DFT results

- LaI3 (#148), freestanding sheet, 2-layer slab: PBE+D3(BJ) conduction band minimum below the vacuum level 3.67 eV
- AlNbTiC (#164): DFT (PBE) DOS near EF (about ±0.4 eV) 0.349 states/eV per atom
- TaVN2 (P-6m2), (11-20) surface, 8.5 Å film: DFT (r2SCAN) (remark: doubtful: it includes the strain energy of another functional's geometry) surface formation energy 3.07 J/m2
- L12 Co3Ta (111) surface, 10.5 Å thick film: DFT (PBEsol) work function Φ 5.01 eV
- ordered Sn0.25Si0.75C (11-20) surface (#156), 6.4 Å thick film: DFT (PBEsol) VBM depth below vacuum 5.32 eV
- BaPbHfZrO6 (Pmmm): DFT (r2SCAN) (remark: doubtful: the cell and its end members may not have kept one structure) energy of mixing ΔE_mix (reference states: BaPbHf2O6 and BaPbZr2O6, both in space group P4/mmm) 0.033 meV/atom
- Hf2LaKO6 (#121): r2SCAN+D3(BJ) atomic volume 13.5 Å^3/atom
- TiGe2O6 (#5): DFT (LDA) formation energy per atom -2.33 eV/atom
- ordered Al0.75Ga0.25As (#215): DFT (PBEsol) maximum zone-centre vibrational frequency of the computational cell 371.9 cm⁻¹
- marcasite-type RuAs2, O(i)[0], in the ruthenium-rich limit, using a cell of 24 atoms: DFT (PBEsol) defect formation enthalpy ΔHf 0.44 eV
- In2VMn3B4 (#8): DFT (LDA) DOS near EF (about ±0.4 eV) 0.746 states/eV per atom, spin polarisation in the vicinity of the Fermi level -0.33 %, highest spin moment of any atom 0.534 Bohr magnetons
- anti-CdI2-type Ag2F: DFT (PBE) lattice parameter a 3.045 Å, lattice constant c 5.779 Å [experiment: a = 2.99, c = 5.71 Å (CdI2 type (C6))]
- ordered Ge0.8Si0.2 (001) surface (#12), 16.5 Å thick hydrogen-passivated film: DFT (PBE) slab thickness between the outermost non-H nuclei 15.71 Å, minimum interatomic distance excluding H atoms 2.407 Å
- Al2GaN3 (#8), Vac(Ga)[0] (site 2 of 2), 24 atoms/cell: DFT (PBE) net spin magnetisation per cell 3 Bohr magnetons, highest spin moment of any atom 0.493 Bohr magnetons
- TiNbCN (R3m), neutral Nb vacancy, 28-atom cell, from the pure elements: PET-OMat-S (machine-learned potential) defect formation enthalpy ΔHf 3.23 eV
- AlSc2YN4 (#119): MACE-MPA-0+D3(BJ) (machine-learned potential) formation energy per atom -1.67 eV/atom
- PbSn2GeSi4O16 (#8): DFT (r2SCAN) electron effective mass m* 0.35 mₑ
- zinc-blende ZnS (F-43m): PBEsol+D3 atomic volume 19.1 Å^3/atom [experiment: volume 19.09 Å³/atom (diffraction)]
- CdMg2Se2S (#36): DFT (r2SCAN) lattice parameter a 12.54 Å, b 7.262 Å, lattice constant c 6.805 Å
- ordered In0.5Ga0.5N (#156), Ga(In)[0] (site 3 of 3), supercell size: 36 atoms, reference: pure elements: r2SCAN+rVV10 (remark: doubtful: it includes the strain energy of another functional's geometry) defect formation enthalpy ΔHf -1.38 eV
- Ti2ZrPb3O9 (#6), Hf(Ti) (5-fold site), sublattice concentration 1/4: DFT (PBEsol) theoretical largest energy gap near the Fermi level 2.210 eV, theoretical gap between the highest occupied and lowest unoccupied levels 2.210 eV
- GaRu3 (0001) surface (#194), 6.5 Å thick film: DFT (LDA) theoretical energy gap 0.00 eV
- FeNaF3 (#63), H(i)[0], 30 atoms/cell: r2SCAN+rVV10 (remark: doubtful: the cell isn't fully relaxed) net spin magnetisation per cell 23 Bohr magnetons, highest spin moment of any atom 3.405 Bohr magnetons
- Ga2S2Te (#109), Zn(Ga), sublattice concentration 1/12: DFT (PBEsol) substitution energy E_sub 0.94 eV
- ordered MoS1.25Se0.25Te0.5 (#8), freestanding sheet, 1L: MACE-MPA-0+D3(BJ) (machine-learned potential) formation energy per atom -0.64 eV/atom
- CdB4Sn (Pmmm): DFT (PBEsol) DOS near EF (about ±0.4 eV) 0.278 states/eV per atom
- Mo5W2, (0001) thin film, roughly 13 Å in thickness, a {111} face of the cubic parent, outermost molybdenum substituted with tantalum: DFT (PBEsol) DOS near EF (about ±0.2 eV) 0.786 states/eV per atom
- rutile VO2 (100) surface, 11.3 Å thick film: DFT (LDA) surface formation energy 0.99 J/m2
- Ge (111) surface, 16.4 Å thick hydrogen-passivated film: PBE+rVV10L (remark: doubtful: it includes the strain energy of another functional's geometry) surface formation energy with respect to the bulk and H2 molecules 0.408 J/m2
- ordered In0.75Ga0.25N (#12): DFT (PBEsol) formation energy per atom 0.09 eV/atom
- SnSi2O6 (#5): HSE06@PBE theoretical energy gap 5.22 eV
- Ga3NPAs (#156), S(As), sublattice concentration 1/4: vdW-DF-cx DOS near EF (about ±0.4 eV) 0.084 states/eV per atom